GGA-PBE run on SnGeO4 (space group Cmmm) finished: VRH shear modulus G = 85.98 GPa, polycrystalline Young's modulus (Hill) = 220.9 GPa
GGA-PBEsol run on ordered Sn0.25Si0.75 (space group Cmcm, no. 63) finished: VRH shear modulus G = 46.95 GPa, polycrystalline Young's modulus (Hill) = 116.7 GPa, Poisson's ratio (Voigt–Reuss–Hill average) = 0.243, empirically estimated Vickers hardness = 7.089 GPa, aggregate compressional wave velocity V_P = 6.178 km s⁻¹
SevenNet-l3i5 (machine-learned potential) run on GeZrO3 (space group Pm-3m, no. 221) finished: VRH shear modulus G = 54.21 GPa, polycrystalline Young's modulus (Hill) = 145.4 GPa, C11 = 301.1 GPa, C12 = 78.40 GPa, C44 = 31.95 GPa, Poisson's ratio (Voigt–Reuss–Hill average) = 0.341
SevenNet-l3i5 (machine-learned potential) run on ordered In0.8Al0.2N (space group R-3m, no. 166) finished: VRH shear modulus G = 83.54 GPa, polycrystalline Young's modulus (Hill) = 217.3 GPa, C11 = 292.4 GPa, C12 = 135.8 GPa, C13 = 110.2 GPa, C33 = 335.8 GPa
GGA-PBE run on In3PAs2 (space group Imm2, no. 44) (remark: doubtful) finished: VRH shear modulus G = 26.45 GPa, polycrystalline Young's modulus (Hill) = 67.83 GPa, Poisson's ratio (Voigt–Reuss–Hill average) = 0.282, empirically estimated Vickers hardness = 3.995 GPa, aggregate compressional wave velocity V_P = 4.136 km s⁻¹, polycrystalline shear wave velocity = 2.279 km s⁻¹
PET-OMAD-S (machine-learned potential) run on ZnSiN2 (zinc silicon nitride) (space group R3m, no. 160) finished: VRH shear modulus G = 91.39 GPa, polycrystalline Young's modulus (Hill) = 234.8 GPa, C11 = 326.0 GPa, C12 = 114.3 GPa, C13 = 97.71 GPa, C33 = 363.1 GPa
PET-OMat-S (machine-learned potential) run on ordered Ta0.25Nb0.75P (space group C2/m, no. 12) finished: VRH shear modulus G = 56.88 GPa, polycrystalline Young's modulus (Hill) = 153.1 GPa, Poisson's ratio (Voigt–Reuss–Hill average) = 0.346, aggregate compressional wave velocity V_P = 5.741 km s⁻¹, polycrystalline shear wave velocity = 2.786 km s⁻¹, Debye temperature from elastic constants = 365.9 K
PET-OMat-S (machine-learned potential) run on NiCo2Fe (space group P-6m2, no. 187) finished: VRH shear modulus G = 80.07 GPa, polycrystalline Young's modulus (Hill) = 203.9 GPa, C11 = 301.5 GPa, C12 = 145.4 GPa, C13 = 61.67 GPa, C33 = 239.1 GPa
PET-OMat-S (machine-learned potential) run on L12 Pb3La (space group Pm-3m, no. 221) finished: VRH shear modulus G = 17.78 GPa, polycrystalline Young's modulus (Hill) = 47.05 GPa, C11 = 64.54 GPa, C12 = 34.15 GPa, C44 = 19.76 GPa, Poisson's ratio (Voigt–Reuss–Hill average) = 0.323
PET-OMat-S (machine-learned potential) run on NiCoRuGe6 (space group Imm2, no. 44) finished: VRH shear modulus G = 30.57 GPa, polycrystalline Young's modulus (Hill) = 84.33 GPa
SevenNet-l3i5 (machine-learned potential) run on Cu2SnS3 (dicopper tin trisulfide) (space group Cm, no. 8), Cm ordering finished: VRH shear modulus G = 17.08 GPa, polycrystalline Young's modulus (Hill) = 47.15 GPa, largest normal-mode wavenumber at the simulation cell's Brillouin-zone center = 306.1 cm^-1, ΔE vs. Cc order = 50.64 meV per atom, Poisson's ratio (Voigt–Reuss–Hill average) = 0.380, aggregate compressional wave velocity V_P = 4.388 km s⁻¹ [experiment: Cu2SnS3 (high-temperature cubic, F-43m): longitudinal speed of sound = 4.95 km/s (polycrystal, ultrasonic)]
PET-OMAD-S+D3(BJ) (machine-learned potential) run on SbInSe2Te (space group R3m, no. 160) finished: VRH shear modulus G = 17.27 GPa, polycrystalline Young's modulus (Hill) = 46.53 GPa, C11 = 79.90 GPa, C12 = 38.39 GPa, C13 = 41.08 GPa, C33 = 59.74 GPa
GGA-PBE run on SnSSe (space group R3m, no. 160) finished: VRH shear modulus G = 21.63 GPa, polycrystalline Young's modulus (Hill) = 53.54 GPa, C11 = 67.25 GPa, C12 = 20.03 GPa, C13 = 15.25 GPa
SevenNet-0 (machine-learned potential) run on Ta4BiAgO12 (space group P-1, no. 2) finished: VRH shear modulus G = 18.79 GPa, polycrystalline Young's modulus (Hill) = 49.03 GPa
GGA-PBE run on Cu2GeO2 (space group C2/c, no. 15) finished: VRH shear modulus G = 25.57 GPa, polycrystalline Young's modulus (Hill) = 66.83 GPa, Poisson's ratio (Voigt–Reuss–Hill average) = 0.307, aggregate compressional wave velocity V_P = 3.991 km s⁻¹, polycrystalline shear wave velocity = 2.107 km s⁻¹
GFN1-xTB (tight binding) run on CuAu-ordered In0.5Ga0.5P finished: VRH shear modulus G = 32.28 GPa, polycrystalline Young's modulus (Hill) = 84.28 GPa, C11 = 120.8 GPa, C12 = 38.40 GPa, C13 = 57.20 GPa, C33 = 102.8 GPa
DFT-LDA run on ordered InP0.5As0.5 (space group P-4m2, no. 115) finished: VRH shear modulus G = 30.64 GPa, polycrystalline Young's modulus (Hill) = 79.39 GPa, C11 = 112.7 GPa, C12 = 30.28 GPa, C13 = 51.27 GPa, C33 = 91.33 GPa
PBE+D3(BJ) run on wurtzite InN (space group P63mc) (remark: doubtful) finished: VRH shear modulus G = 52.35 GPa, polycrystalline Young's modulus (Hill) = 138.6 GPa, C11 = 207.6 GPa, C12 = 103.6 GPa, C13 = 84.35 GPa, C33 = 217.1 GPa [experiment: C12 = 104 GPa (wurtzite, 300 K); InN (P63mc): C11 = 225 GPa (film, grazing-incidence inelastic x-ray scattering), C13 = 108 GPa (film, grazing-incidence inelastic x-ray scattering), C33 = 265 GPa (film, grazing-incidence inelastic x-ray scattering)]
MACE-MPA-0 (machine-learned potential) run on SnAuAg (space group I4mm, no. 107) finished: VRH shear modulus G = 11.05 GPa, polycrystalline Young's modulus (Hill) = 31.53 GPa, C11 = 75.05 GPa, C12 = 69.13 GPa, C13 = 61.56 GPa, C33 = 124.7 GPa
PET-MAD-S 1.6 (machine-learned potential) run on Al3As2Sb (space group I-4m2), on the lattice of Ga3As2Sb finished: VRH shear modulus G = 35.05 GPa, polycrystalline Young's modulus (Hill) = 88.86 GPa, C11 = 115.4 GPa, C12 = 27.05 GPa, C13 = 48.53 GPa, C33 = 94.81 GPa
PET-OMat-S+D3(BJ) (machine-learned potential) run on hexagonal lanthanum sesquioxide (space group P-3m1, no. 164) finished: VRH shear modulus G = 40.72 GPa, polycrystalline Young's modulus (Hill) = 109.5 GPa, C11 = 207.4 GPa, C12 = 124.6 GPa, C13 = 83.02 GPa, C33 = 124.8 GPa
PET-OMat-S+D3(BJ) (machine-learned potential) run on Zr2HfS5Se (space group P3m1, no. 156) finished: VRH shear modulus G = 28.06 GPa, polycrystalline Young's modulus (Hill) = 68.59 GPa, C11 = 129.2 GPa, C12 = 30.14 GPa, C13 = 10.67 GPa, C33 = 51.54 GPa
PET-OMat-S (machine-learned potential) run on Al8BSi5 (space group R-3m, no. 166) finished: VRH shear modulus G = 10.59 GPa, polycrystalline Young's modulus (Hill) = 30.17 GPa, C11 = 90.03 GPa, C12 = 57.96 GPa, C13 = 44.53 GPa, C33 = 130.2 GPa
GGA-PBE run on 2H-copper indium oxide finished: VRH shear modulus G = 36.23 GPa, polycrystalline Young's modulus (Hill) = 98.75 GPa, C11 = 162.9 GPa, C12 = 68.32 GPa, C13 = 93.12 GPa